First-principles data

| crystal | symmetry | case | observed | theory | remark | result |
|---|---|---|---|---|---|---|
| Pt6GaGe | No. 121 | -0.8% biaxial strain parallel to (001) | - | PBEsol+SOC | - | density of states within about 0.2 eV of the Fermi energy 0.597 states/eV per atom |
| ordered PtRuGe0.5Si1.5 | No. 6 | - | - | MACE-MPA-0 (machine-learned potential) | - | frequency of the lowest Γ-point optical mode (negative values denote imaginary frequencies) 61.37 cm⁻¹ |
| V3AlN | No. 63 | - | - | hybrid DFT (HSE06) | - | density of states within about 0.2 eV of the Fermi energy 0.480 states/eV per atom |
| PtVMoSe6 | No. 8 | - | - | MS2 | doubtful: it includes the strain energy of another functional's geometry | formation energy -0.52 eV/atom |
| Rb2PbCl4 | No. 12 | - | - | DFT (r2SCAN) | - | atomic volume 32.4 Å³ per atom |
| Bi6GeTe3Se2 | No. 12 | - | - | DFT (PBEsol) | - | density of states within about 0.4 eV of the Fermi energy 0.503 states/eV per atom |
| NbAg7 | No. 225 | - | - | PET-OMat-S (machine-learned potential) | - | atomic volume 18.1 Å³ per atom |
| Sn2H2Cl4 | No. 14 | at 2 GPa | - | TM | - | calculated minimum direct band gap 3.337 eV |
| AgTlSiSe4 | No. 82 | - | - | DFT (r2SCAN) | - | bulk modulus B_0 31 GPa |
| palladium diselenide | No. 14 | -2% biaxial strain parallel to (010) | unstrained PdSe2 (Pbca): band gap 0.4 eV (powder, resistivity) | optPBE-vdW | - | calculated E_gap 0.29 eV |
| C10H24Cu2N4O8 | P-1 | at 8 GPa | C10H24Cu2N4O8 (P-1) at ambient pressure: volume 8.57 Å³/atom (123 K, diffraction) | CHGNet 0.3.0+D3(BJ) (machine-learned potential) | not the ground state | atomic volume 6.4 Å³ per atom |
| ordered Mg0.25Cd0.75Po | No. 215 | - | - | DFT (PBEsol) | without LO-TO splitting | highest phonon wavenumber at q = 0 (without LO–TO splitting) 224 cm⁻¹ |
| barium germanate | No. 166 | using the BaSiO3 cell parameters | - | DFT (PBEsol) | - | calculated minimum direct band gap 3.161 eV |
| CuTlTe2 | No. 115 | - | - | DFT (r2SCAN) | - | ρ_calc 6.887 g cm⁻³; mean distance to the closest neighbouring atom 2.667 Å; a-axis lattice constant 4.475 Å; length of lattice vector c 6.299 Å; ⟨d_NN⟩ (Te site, 4-fold coordination) 2.745 Å |
| Sn3SSe2Te3 | No. 156 | using the Pt3SSe2Te3 cell parameters | - | r2SCAN+rVV10 | doubtful | density of states within about 0.2 eV of the Fermi energy 0.313 states/eV per atom |
| C12H12CrO6 | No. 146 | at 0.5 GPa | - | rVV10 | doubtful: two programs disagree under rVV10 | average electron effective mass 3.99 mₑ |
| In3AlP2Sb2 | Cm | - | - | PET-MAD-S 1.6+D3(BJ) (machine-learned potential) | - | atomic volume 28.1 Å³ per atom |
| NaCdF3 | No. 221 | - | - | PET-MAD-S 1.6+D3(BJ) (machine-learned potential) | - | formation energy -2.51 eV/atom |
| C5H5FIN | No. 11 | - | - | HSE06+D3 | doubtful | average electron effective mass 2.42 mₑ |
| AgCd2AlSe4 | No. 38 | - | - | PET-MAD-S 1.6 (machine-learned potential) | - | ΔE vs. I-42m order 93.22 meV/atom |
| NaCuSe | Cmme | +1% biaxial strain in the (001) plane | - | MACE-MPA-0 (machine-learned potential) | doubtful: it relaxed to a cell whose proportions differ from the given one's by over 8% | ΔE vs. the undeformed cell 0.215 meV/atom; direction-averaged in-plane stress σ_ip (positive for tension) 0.141 GPa |
| HfZr5C3N3 | Cm | -1.2% biaxial strain in the (001) plane | - | DFT (r2SCAN) | - | atomic volume 12.3 Å³ per atom |
| ordered Zr0.5Ti0.5Te2 | No. 10 | -1% uniaxial deformation along [001] | - | HSE06+D3(BJ) | - | calculated E_gap 0.00 eV |
| HfPdAuAl | No. 216 | - | - | DFT (r2SCAN) | - | a-axis lattice constant 6.479 Å; ρ_calc 12.43 g cm⁻³; mean distance to the closest neighbouring atom 2.805 Å |